Simulation summary

When Sr2BiTaO6 (space group Pmm2) is calculated with HSE06, the calculated minimum vertical band gap is 3.170 eV.
When HfSiC2 (space group Pm) is calculated with PBE (remark: doubtful: the gap is so narrow that the bands may be inverted), the electron effective mass m* is 0.68 mₑ.
When lead zirconium oxide (space group I4/m) is calculated with PBE, the electron effective mass m* is 0.42 mₑ.
We ran PBEsol on Y2ScGaN4 (space group Cm) (remark: doubtful) and found that its static k value is 61.
We ran rVV10 on Hf3TiS8 (space group P-3m1) (remark: without LO-TO splitting) and found that its highest-frequency Γ mode without LO–TO splitting is 328 cm^-1.
When HfNiGe2Si2 (space group C2) is calculated with PBE, the mean atomic volume is 16 Å3/atom.
We ran PBE on Al5PAs4 (space group I-4) (-4.5% biaxial strain in the (001) plane) and found that its mean atomic volume is 22 Å3/atom.
We ran PBEsol on Sn2TaNb3Ge4Sb2 (space group I4mm) and found that its density of states N(E) averaged over approximately E_F ± 0.4 eV is 0.333 states/eV per atom.
When 1T-TaS2 (space group P-3m1) is calculated with PBE+D3(BJ) (remark: without LO-TO splitting), the highest-frequency Γ mode without LO–TO splitting is 376 cm^-1. As measured, TaS2 (2H, P63/mmc) has a highest zone-centre phonon of 404 cm⁻¹ (single crystal, 300 K, Raman spectroscopy).
When a two-dimensional crystal of tin(II) sulfide is calculated with HSE06@PBE, the calculated band gap is 1.9 eV.
We ran PBE0@PBE on Al3P2As (space group P3m1) (-0.75% uniaxial strain along [1-100]) and found that its calculated minimum vertical band gap is 3.235 eV.
We ran LDA on Y2Sc2InN5 (space group C2/m) (remark: doubtful: it includes the strain energy of another functional's geometry) and found that its formation energy is -1.7 eV/atom.
When BaCaCr2O6 (space group P4/mmm) (-3% biaxial strain in the (001) plane, other dimensions held) is calculated with PBEsol (remark: not the ground state), the average nearest-neighbor distance ⟨d_NN⟩ is 2.006 Å, the shortest Ca–neighbor distance in the first coordination shell is 2.575 Å and the longest Ca bond length in the first coordination shell is 2.626 Å.
When PZT 50/50 (space group R3m) is calculated with LAK (remark: doubtful: it includes the strain energy of another functional's geometry), the formation energy is -2.7 eV/atom.
When NiS (space group Fm-3m) (+4.5% uniaxial strain along [111]) is calculated with PBE, the lattice constant a is 4.759 Å, the mass density is 5.608 g/cc, the average nearest-neighbor distance ⟨d_NN⟩ is 2.379 Å, the shortest Ni–neighbor distance in the first coordination shell is 2.379 Å, the longest Ni bond length in the first coordination shell is 2.379 Å and the average Poisson strain is -1.646 %. When unstrained NiS (millerite, R3m) is measured, the density is 5.3 g/cm³.
We ran SevenNet-0 (machine-learned potential) on Ca2TiNbO6 (space group P4/mmm) and found that its mean atomic volume is 13 Å3/atom.